{"compound": "ordered Y5Ge1.5Si1.5", "space_group": "P-62m", "system": "-0.75% uniaxial strain along [0001]", "method": "PBE", "average transverse strain [%]": 0.118}
{"compound": "beta-tungsten diphosphide", "system": "-1.2% biaxial strain in the (001) plane", "method": "PBE", "average volume per atom [Å^3/atom]": 15, "expt.": "unstrained WP2 (Cmc21): volume = 14.64 Å³/atom (diffraction)"}
{"compound": "Cd6SeTe5", "space_group": "Cm", "method": "Stillinger-Weber (force field)", "lowest optical phonon frequency at Γ (imaginary shown as negative) [cm-1]": 55.91}
{"compound": "ordered Mg0.5Cd0.25Zn0.25O", "space_group": "P4mm", "method": "r2SCAN", "computed energy gap [eV]": 0.9}
{"compound": "SmNiFeGa2", "space_group": "I-4m2", "method": "MACE-MPA-0 (machine-learned potential)", "remark": "not the ground state", "lowest optical phonon frequency at Γ (imaginary shown as negative) [cm-1]": 60.01}
{"compound": "Zn2SnGeO6", "space_group": "R3", "system": "-1% biaxial strain in the (0001) plane", "method": "PET-OMAD-S (machine-learned potential)", "average volume per atom [Å^3/atom]": 11}
{"compound": "sulvanite copper niobium sulfide", "space_group": "P-43m", "method": "PET-MAD-S 1.6 (machine-learned potential)", "formation energy per atom [eV atom⁻¹]": -0.7}
{"compound": "ordered Sn0.5Si0.5O2", "space_group": "F-43m", "method": "PBE", "VRH shear modulus G [GPa]": 21.88, "Hill-averaged Young's modulus [GPa]": 61.36, "elastic constant C11 [GPa]": 119.1, "elastic constant C12 [GPa]": 97.31, "elastic constant C44 [GPa]": 34.75}
{"compound": "LuGa3", "space_group": "Pm-3m", "method": "PBE", "DOS within ~0.2 eV of E_F [states/eV per atom]": 0.378, "⟨v_F⟩ [10⁵ m/s]": 8.060, "VRH shear modulus G [GPa]": 37.43, "Hill-averaged Young's modulus [GPa]": 95.31, "elastic constant C11 [GPa]": 117.5, "elastic constant C12 [GPa]": 46.30}
{"compound": "rock-salt calcium sulfide", "space_group": "Fm-3m", "method": "HSE06@PBE", "computed energy gap [eV]": 3.6, "expt.": "band gap = 4.52 eV (cubic, single crystal, indirect, optical absorption)"}
{"compound": "Heusler LiAg2Sn", "space_group": "Fm-3m", "method": "PBE", "remark": "without LO-TO splitting", "top zone-centre optical mode [cm-1]": 262}
{"compound": "rubidium hydroxide", "space_group": "Cmcm", "system": "+4.5% shear strain between [010] and [001]", "method": "PBE", "remark": "doubtful", "harmonic average of the effective mass of holes over crystal directions [m₀]": 2.073}